BaCdO2 (#62), (001)-oriented surface, thickness t = 17.9 Å; HSE03; calculated smallest direct gap 2.321 eV
CuHg2InSe4 (#8), (010)-oriented surface, thickness t = 10.5 Å; DFT-HSE06; calculated smallest direct gap 1.221 eV
RbCdIrCl6 (#149), (11-20)-oriented surface, thickness t = 13.0 Å; DFT-r2SCAN; calculated smallest direct gap 1.327 eV
Ru2ZnO6 (P42/mnm), (101) surface, 8.1 Å film; HSE12s (remark: doubtful); calculated smallest direct gap 0.895 eV
CoPS (#31), (110)-oriented surface, thickness t = 13.3 Å; DFT-HSE06; calculated smallest direct gap 1.144 eV
Ba2GaSnAs (#11), (100)-oriented surface, thickness t = 22.6 Å; DFT-HSE06; calculated smallest direct gap 0.612 eV
BaPb2C2O6F2 (R-3m); rVV10; calculated smallest direct gap 4.068 eV
SnGeS2Se2 (Cm), sheet, 1 layer; r2SCAN+D3(BJ); calculated smallest direct gap 0.766 eV
H2Cd2O3 (#164), isolated sheet, 1 monolayer; HISS; calculated smallest direct gap 3.275 eV
K2MgGeSe4, (100) film, about 12 Å thick (on the ordered crystal's own axes); DFT-HSE06; calculated smallest direct gap 3.109 eV
Sn4TeS7 (#156), isolated sheet, 2 ML; GW (G0W0@r2SCAN); calculated smallest direct gap 1.858 eV
LaO2 (C2/m); DFT-PBEsol; calculated smallest direct gap 3.642 eV
CsYbI3 (#62), (001)-oriented surface, thickness t = 12.5 Å; DFT-HSE06 (remark: 4f levels left out); calculated smallest direct gap 4.682 eV
ZrPtSSe3 (#8), isolated sheet, 2 ML; MS-PBEl; calculated smallest direct gap 0.742 eV
MgPb3S2Se2 (#160), (11-20)-oriented surface, thickness t = 6.2 Å; DFT-PBEsol; calculated smallest direct gap 0.720 eV
Al2BAs3 (#44), (010)-oriented surface, thickness t = 22.8 Å; LAK; calculated smallest direct gap 1.396 eV
KLi2Sb, thin film exposing the (010) face, film thickness ~14 Å, plane indexed on the ordered lattice; WC; calculated smallest direct gap 1.053 eV
LaYS3 (#11), (001)-oriented surface, thickness t = 15.6 Å; DFT-HSE06; calculated smallest direct gap 2.059 eV
ZnInAsTe (R3m), (11-20) surface, 8.6 Å film; DFT-HSE06; calculated smallest direct gap 1.764 eV
KInS (#63), (001)-oriented surface, thickness t = 15.0 Å; DFT-HSE06; calculated smallest direct gap 1.174 eV
FeAsSe (#14), (001)-oriented surface, thickness t = 10.8 Å; DFT-HSE06; calculated smallest direct gap 1.234 eV; vs experiment: bulk FeAsSe (P21/c): band gap 0.6 eV (Arrhenius slope of resistivity)
CdZnTe2 (#26), (110)-oriented surface, thickness t = 3.8 Å; HSE12; calculated smallest direct gap 3.019 eV
Ga4AlAs5 (I-4); DFT-HSE06; calculated smallest direct gap 1.590 eV; vs experiment: Al0.2Ga0.8As (alloy, F-43m): band gap 1.76 eV (film, low temperature, -400 mV bias, photocurrent onset)
Ra2TeH2, (101) film, about 8 Å thick (on the ordered crystal's own axes); mTASK (remark: doubtful: the result may have an error that comes from the set-up or the analysis); calculated smallest direct gap 2.257 eV
BeZn2Te3 (Imm2), (100) surface, 8.4 Å film; r2SCAN+rVV10; calculated smallest direct gap 2.481 eV
CdF2 (#136), (110)-oriented surface, thickness t = 18.1 Å; BEEF-vdW; calculated smallest direct gap 2.684 eV; vs experiment: bulk CdF2 (Fm-3m): smallest direct gap 8.7 eV
GeO2 (#62), (100)-oriented surface, thickness t = 4.8 Å; DFT-r2SCAN; calculated smallest direct gap 3.181 eV; vs experiment: bulk GeO2 (rutile, P42/mnm): band gap 4.68 eV
YTaO4 (Pmn21), (100) surface, 5.3 Å film; DFT-HSE06; calculated smallest direct gap 4.935 eV; vs experiment: bulk YTaO4 (C2/c): optical gap 5.0 eV (single crystal, absorption edge from Tauc plots of polarized transmittance)
Na2PdH6 (#225), (111)-oriented surface, thickness t = 8.3 Å; r2SCAN+rVV10; calculated smallest direct gap 3.711 eV
Cs3Rb2I5 (#12), (100)-oriented surface, thickness t = 22.9 Å; DFT-PBEsol; calculated smallest direct gap 2.990 eV
AgGaOS (#14); DFT-HSE06; calculated smallest direct gap 1.766 eV
CuAsTe3 (#36), (110)-oriented surface, thickness t = 12.4 Å; DFT (LDA) (remark: doubtful: the gap is so narrow that the bands may be crossed or inverted); calculated smallest direct gap 0.333 eV